First-principles data

Hf2WMo3N6 [P3m1], (0001) in-plane biaxial strain of -2.25%; r²SCAN; density of electronic states g(E) within roughly 0.4 eV on either side of the Fermi level: 0.321 states/eV per atom; strain-induced change in total energy: 21.34 meV atom⁻¹; direction-averaged in-plane stress σip (positive for tension): -15.01 GPa
Cu3In [P-3m1]; WC; ⟨vF⟩: 8.905 10⁵ m/s
ScPO4 [I-4], (001) in-plane biaxial strain of +1.6%; PBE; strain-induced change in total energy: 1.791 meV atom⁻¹; direction-averaged in-plane stress σip (positive for tension): 0.843 GPa
Sn4C9Si3 [P3m1]; MACE-MPA-0 (machine-learned potential); lowest optical-branch frequency at the BZ center (negative for an imaginary mode): -78.93 1/cm
Pb2TiRuO6 [Fm-3m]; LDA; magnetic moment: 0.0 Bohr magnetons per atom
SnSi3 [P21/m]; PBEsol; ρ: 3.676 g/cm³; average distance from each atom to its closest neighbor: 2.415 Å; length of lattice vector a: 6.643 Å; cell length b: 3.901 Å; unit cell dimension c: 7.076 Å; lattice parameter β (conventional cell): 90.27 °
Ca2Pb3Sn3 [P-4m2], (001) in-plane biaxial strain of -1.5%; r2SCAN+rVV10 (remark: doubtful); density of electronic states g(E) within roughly 0.2 eV on either side of the Fermi level: 0.416 states/eV per atom
TiNbCo6 [P4/mmm], +1.5% (001) biaxial strain, out-of-plane dimension fixed; PBEsol; density of electronic states g(E) within roughly 0.2 eV on either side of the Fermi level: 1.187 states/eV per atom; strain-induced change in total energy: 7.906 meV atom⁻¹; direction-averaged in-plane stress σip (positive for tension): 7.742 GPa
B2 RuAl [Pm-3m]; PBEsol; cell volume per atom: 13 Å3/atom [experiment: volume 13.39 Å³/atom (diffraction)]
ordered TaSi0.5Ge0.5 [Pmmm]; rSCAN; density of electronic states g(E) within roughly 0.2 eV on either side of the Fermi level: 0.408 states/eV per atom; ⟨vF⟩: 8.133 10⁵ m/s
YSc2N3 [Cmcm]; MACE-MPA-0 (machine-learned potential); bulk modulus B: 187 GPa
SnSi4C5 [P3m1]; GFN1-xTB (tight binding); cell volume per atom: 12 Å3/atom